Simulation summary

compound & symmetry & system & theory & remark & result & measured \\
\hline
ordered YSn0.5Ge0.5 & Amm2 & (3,3) superlattice & r2SCAN & - & average distance from Sn to its 9 nearest neighbors 3.122 Å & - \\
VIrNiSi3 & R3m & - & MACE-MPA-0 (machine-learned potential) & - & stiffness matrix element C44 53.18 GPa; highest zone-center phonon frequency of the computed cell 317.6 cm^-1; Poisson's ratio νH in the Hill approximation 0.363; aggregate compressional wave velocity VP 5.457 km s⁻¹; transverse elastic wave velocity in the polycrystal 2.530 km s⁻¹; Debye temperature from elastic wave velocities 346.2 K & - \\
LaAlTe2 & Pm & - & TPSSh & - & computed bandgap 0.8 eV & - \\
NbS2H & R3m & - & rVV10 & - & formation energy -0.9 eV atom⁻¹ & - \\
Ti2Pb & Cmcm & - & PBEsol & - & V/N 18 Å3/atom & - \\
ordered Hf0.5Zr0.5RhPdAg & Pmmm & (1,1) superlattice & WC & - & computed bandgap 0.0 eV & - \\
TlCuO2 & P63/mmc & - & MACE-MPA-0 (machine-learned potential) & - & V/N 16 Å3/atom & - \\
ordered Zn0.5Hg0.5AsP & P2221 & (2,2) superlattice & r2SCAN & - & average distance from Hg to its 4 nearest neighbors 2.676 Å & - \\
LiLa2AuO2S2 & P-4m2 & - & vdW-DF2 & - & computed bandgap 1.2 eV & - \\
TaTiW2 & Pmmm & (3,3) superlattice & r2SCAN & - & D(E) averaged from about 0.4 eV below to about 0.4 eV above EF 1.132 states/eV per atom & - \\
Ti4Fe2IrRh & P4/nmm & (2,2) superlattice & PBEsol & - & V/N 14 Å3/atom & - \\
KInAs & C2/m & - & r2SCAN & - & V/N 31 Å3/atom & - \\
ZrTaCo & Fmmm & - & PBEsol+DMFT & - & maximum long-time d-shell magnetic moment in the paramagnetic phase 0.124 μ_B; largest instantaneous d-shell magnetic moment 1.440 μ_B; quasiparticle mass enhancement factor m*/mb 1.106 & - \\
BaN2 & C2/c & - & mBEEF & - & D(E) averaged from about 0.4 eV below to about 0.4 eV above EF 0.537 states/eV per atom & - \\
GaSe & - & sheet & r2SCAN+D4 & - & formation energy -0.6 eV atom⁻¹ & - \\
BaCaSTe & P21/m & - & PBEsol & doubtful & conduction-band effective mass 0.38 m0 & - \\
SrMgPF & P4/nmm & - & PET-MAD-S 1.6+D3(BJ) (machine-learned potential) & - & formation energy -2.3 eV atom⁻¹ & - \\
La2AgAuIn6 & P4mm & 1 + 1 superlattice & vdW-DF3-opt1 & - & V/N 25 Å3/atom & - \\
Ni2Al3 & I4/mmm & - & HSE06 & - & formation energy -0.6 eV atom⁻¹ & Ni2Al3 (P-3m1): formation enthalpy -67.5 kcal/mol (298 K) \\
Ta4W2TiAl & P4/mmm & (1,1) superlattice & PBEsol & - & D(E) averaged from about 0.4 eV below to about 0.4 eV above EF 0.887 states/eV per atom; G_Hill 72.06 GPa; VRH Young's modulus 192.9 GPa; stiffness matrix element C11 295.3 GPa; stiffness matrix element C12 168.9 GPa; stiffness matrix element C13 148.9 GPa & - \\
LaFI2 & - & sheet, two layers, turned 180°, I over La & rev-vdW-DF2 & - & CBM depth below vacuum 4.0 eV & - \\
ordered Pd3Al0.5In0.5 & Fm-3m & (1,1) superlattice & OFR2 & - & computed bandgap 0.0 eV & - \\
TaCo2 & Fd-3m & - & MS-B86bl & - & D(E) averaged from about 0.4 eV below to about 0.4 eV above EF 1.202 states/eV per atom; spin polarization near the Fermi level -19.51 %; maximum spin magnetic moment on a single atom 0.420 μ_B & - \\
NaCl-type cadmium monosulfide & - & - & r2SCAN & - & computed bandgap 0.7 eV & CdS (P63mc): band gap 2.42 eV \\
Nb4Te4SeS & P2/m & 2 + 2 superlattice & r2SCAN & - & formation energy -0.7 eV atom⁻¹ & - \\
YLu & P-6m2 & (3,3) superlattice & HSE06 & - & computed bandgap 0.0 eV & - \\
Co10CuPd & P-6m2 & 1 + 1 superlattice & r2SCAN & doubtful: it includes the strain energy of another functional's geometry & formation energy 0.1 eV atom⁻¹ & - \\
ZrTiGaC & Pm & (1,1) superlattice & PBEsol & - & computed bandgap 0.0 eV & - \\
ScInN2 & P-4m2 & 1 + 1 superlattice & TPSS & - & conduction-band effective mass 0.25 m0 & - \\
Ag2ScAlO4 & P2/m & (1,1) superlattice & LDA & - & directional harmonic mean hole mass ⟨1/mh*⟩⁻¹ 0.879 m0 & - \\
BaCu2O2 & I41/amd & - & HSE06 & - & a 5.755 Å; lattice parameter c 10.07 Å; density 5.906 g/cc; average nearest-neighbor distance 1.998 Å; average distance from Cu to its 2 nearest neighbors 1.841 Å & a = 5.722, c = 10.064 Å (diffraction) \\
ordered MnAl0.5In0.25Ga0.25 & P4/mmm & (1,1) superlattice & PET-OMat-S (machine-learned potential) & - & formation energy -0.1 eV atom⁻¹ & - \\